Task: estimate the PET-OMAD-S (machine-learned potential) result for rhombohedral Al₄In₃AsSb₆ (R3m).
Answer: VRH shear modulus G 25.29 GPa, modulus of elasticity (Hill average) 64.64 GPa, elastic modulus C11 87.34 GPa, elastic modulus C12 31.66 GPa, elastic modulus C13 26.29 GPa and elastic modulus C33 93.98 GPa

Task: estimate the MACE-MPA-0 (machine-learned potential) result for rhombohedral Pd₃Rh₂Fe₂ (R3m).
Answer: bulk elastic modulus 176 GPa

Q: What does SevenNet-0 (machine-learned potential) give for orthorhombic PbCu₂BeTe₄ (Ama2)?
A: The v_t (polycrystal) is 1.268 km/s and the θ_D^el is 139.3 K.

Task: estimate the r2SCAN result for tetragonal Zn₂LiSbSe₄ (I4̄2m).
Answer: reciprocal of the direction-averaged inverse hole effective mass 0.735 mₑ

Q: What does r2SCAN give for orthorhombic NiPt₄RuSi₄ (Amm2) (remark: doubtful)?
A: The density of states N(E) averaged over approximately E_F ± 0.2 eV is 0.399 states/eV per atom.

Q: What does HSE06 give for Sn2Cd2Se3Te (C2/m)?
A: The computed electronic band gap is 0.00 eV.

Q: What does PBEsol give for orthorhombic Cu₄AuRh (Pmmm)?
A: The mean atomic volume is 12.7 A^3/atom.

Q: What does r2SCAN give for monoclinic RuY₂LiO₆ (C2/m) (at 10 GPa)?
A: The net magnetization is 0.30 μ_B/atom.

Q: What does PBEsol give for rhombohedral Cu₂NiBa (R3m) (+2% biaxial strain in the (0001) plane)?
A: The mean atomic volume is 20.5 A^3/atom.

Q: What does SCAN give for Fe2InS2 (I4/mmm)?
A: The density of states N(E) averaged over approximately E_F ± 0.2 eV is 0.327 states/eV per atom.

Task: estimate the PBEsol result for CaFeO2 (P4/mmm) (remark: doubtful: two programs disagree under PBEsol).
Answer: reflectance (589 nm) 44.14 %, k at 589 nm 1.624 and k at 193 nm 0.793

Q: What does r2SCAN give for orthorhombic MoNb₂O₈ (Cmm2) (at 5 GPa)?
A: The mean atomic volume is 13.6 A^3/atom.

Q: What does r2SCAN give for cubic RbCs₂AsF₆ (Fm3̄m) (+2.4% biaxial strain in the (110) plane)?
A: The mean atomic volume is 21.4 A^3/atom.

Task: estimate the PET-OMat-S (machine-learned potential) result for tetragonal Ga₄Au₃PdY₂ (P4̄m2).
Answer: mean atomic volume 19.7 A^3/atom

Experiment gives Ni3Mo (Pmmn) a volume of 11.90 Å³/atom (diffraction).
Q: What does PBEsol give for hexagonal Ni₃Mo (P6₃/mmc)?
A: The mean atomic volume is 11.5 A^3/atom.

Task: estimate the PBEsol+D3 result for tetragonal CHN (at 4 GPa).
Answer: average electron effective mass 1.32 mₑ

Q: What does EV93 give for MnNiZn4Cd2 (P4/mmm)?
A: The reflectance (589 nm) is 60.24 %, the refractive index at 589 nm is 2.977, the k at 589 nm is 3.759, the refractive index at 193 nm is 0.702 and the k at 193 nm is 2.034.

Task: estimate the LAK result for Al4As3Sb (R3m) (+1% uniaxial strain along [0001]).
Answer: mean atomic volume 25.4 A^3/atom

Q: What does BEEF-vdW give for orthorhombic HNiSe₂ (Pmn2₁) (remark: doubtful: it includes the strain energy of another functional's geometry)?
A: The formation energy per atom is -0.09 eV atom⁻¹.

Task: estimate the r2SCAN result for InGa3Al2N6 (R3) (-1% biaxial strain in the (11-20) plane).
Answer: computed E_g (direct) 2.510 eV

Task: estimate the r2SCAN+D3(BJ) result for C5H8Te3 (C2/c).
Answer: average electron effective mass 0.93 mₑ

Q: What does WC give for cubic InCs₃F₆ (Fm3̄m)?
A: The formation energy per atom is -2.70 eV atom⁻¹.

Experimentally, Sn2Fe3 (R-3m) has a net moment of 1.26 μB/atom (roughly, at 5 K, by magnetometry, on a single crystal).
Task: estimate the TASK result for rhombohedral Sn₂Fe₃ (R3̄m).
Answer: net magnetization 1.49 μ_B/atom

Task: estimate the mBEEF result for tetragonal Zn₂GeSiAs₄ (I4̄2m) (remark: doubtful: it includes the strain energy of another functional's geometry).
Answer: formation energy per atom -0.20 eV atom⁻¹